cubic Cs3Sb (Fm-3m) / HSE06 hybrid DFT / calculated minimum direct energy gap: 1.615 eV; vs observed: Cs3Sb (alloy, Fd-3m): band gap = 1.6 eV (300 K)
monoclinic GaAl2P3 (No. 8) / HSE06@PBE / calculated minimum direct energy gap: 2.494 eV
β-Si3N4, uniaxial strain ∥ [1-100]: +1.2% / r2SCAN meta-GGA / calculated minimum direct energy gap: 5.221 eV; vs observed: unstrained Si3N4 (cubic spinel, Fd-3m): band gap = 4.8 eV (powder, soft X-ray absorption and emission spectroscopy)
NaLaZr2O6 (P4/mmm), on the lattice of NaLaTi2O6 / r2SCAN meta-GGA / calculated minimum direct energy gap: 3.954 eV
monoclinic InGa3Al4N8 (No. 6) / HSE06@PBE / calculated minimum direct energy gap: 3.448 eV
4H-SnS2 / HSE06@PBE / calculated minimum direct energy gap: 2.358 eV; vs observed: SnS2 (CdI2 type (C6), P-3m1): smallest direct gap = 2.88 eV (direct transition, optical absorption)
trigonal Rb4TiPtF12 (No. 164) / DFT (PBE) / calculated minimum direct energy gap: 2.727 eV
Cd3Mg5S8 (P3m1) / HSE06@PBE / calculated minimum direct energy gap: 2.768 eV
trigonal CdPbSSe (No. 156) / revPBE / calculated minimum direct energy gap: 1.282 eV
monoclinic AsSbSTe2 (No. 8) / HSE06@PBE / calculated minimum direct energy gap: 0.595 eV
MgCd2HgTe4 (Cm), +2.4% uniaxial strain along [001] / r2SCAN+rVV10 / calculated minimum direct energy gap: 1.088 eV
orthorhombic Li2PdO2 (No. 71), under uniaxial strain of -2.25% in the [010] direction, other dimensions fixed / PBE0@PBE / calculated minimum direct energy gap: 4.455 eV
HfSnO4 (Cmmm) / GLLB-SC / calculated minimum direct energy gap: 4.886 eV
trigonal HgCd3S4 (No. 156), constrained to the HgZn3S4 lattice / PBE+D3(BJ) / calculated minimum direct energy gap: 0.874 eV
orthorhombic Ba2ZrTiO6 (No. 38), -2% equibiaxial strain in (100) / HSEsol / calculated minimum direct energy gap: 4.472 eV
orthorhombic BaPbO3 (No. 74), +2.4% equibiaxial strain in (001) / DFT (PBEsol) / calculated minimum direct energy gap: 0.435 eV
tetragonal PbSnO3 (No. 99), constrained to the PbTiO3 lattice / HSE03 / calculated minimum direct energy gap: 3.479 eV; vs observed: unstrained PbSnO3 (Fd-3m): band gap = 2.8 eV (powder, UV-vis diffuse reflectance)
NaYSe2 (R-3m) / mBJ / calculated minimum direct energy gap: 3.450 eV
Sb2SiO5 (Cmc21) / PBE0@PBE / calculated minimum direct energy gap: 4.679 eV
hexagonal TiSiC2 (No. 186), pressure: 12 GPa / WC / calculated minimum direct energy gap: 0.939 eV
trigonal Zn2SSe (No. 156), pressure: 1.5 GPa / HSE06 hybrid DFT / calculated minimum direct energy gap: 2.819 eV
trigonal PbGeSi2O8 (No. 156) / DFT (PBEsol) / calculated minimum direct energy gap: 0.818 eV
trigonal Ga2AlAs3 (No. 156), (0001) plane strained biaxially by +3%, remaining dimensions unchanged / PBE0 / calculated minimum direct energy gap: 1.523 eV
In2NI (P-6m2) / HSE06 hybrid DFT / calculated minimum direct energy gap: 0.760 eV